First-principles data

[r²SCAN] Al₉O₁₂(AsO₄) (P3): formation enthalpy = -2.99 eV/atom
[r²SCAN] SiO2 (Pm-3m): formation enthalpy = -3.00 eV/atom; vs experiment: SiO2 (phase not stated): formation enthalpy = -908.3 kJ/mol (298 K)
[r²SCAN+rVV10] As₂SeS₂ (C2/m): formation enthalpy = -0.12 eV/atom
[r²SCAN+U+rVV10] CoHPO₃·H₂O (Pc): formation enthalpy = -1.45 eV/atom
[r²SCAN] LaOs2Ge2 (I4/mmm): formation enthalpy = -0.47 eV/atom
[r²SCAN+rVV10] SnSb2Te (R3m): formation enthalpy = -0.12 eV/atom
[r²SCAN] SrNi7Al8 (R3m): formation enthalpy = -0.58 eV/atom
[r²SCAN] α-magnesium orthosilicate: formation enthalpy = -3.09 eV/atom; vs experiment: formation enthalpy = -2177 kJ/mol, or -3.223 eV/atom (298 K, Kubaschewski's thermochemical tables)
[r²SCAN] ScMn₆Sn₆ (P6/mmm): formation enthalpy = -0.15 eV/atom
[r²SCAN] Tl₄Nb₄O₁₃ (F4̄3m): formation enthalpy = -2.20 eV/atom
[r²SCAN] Zr₄Zn₁₂H (C2/m): formation enthalpy = -0.28 eV/atom
[r²SCAN] Cu2S3 (P-3m1): formation enthalpy = -0.11 eV/atom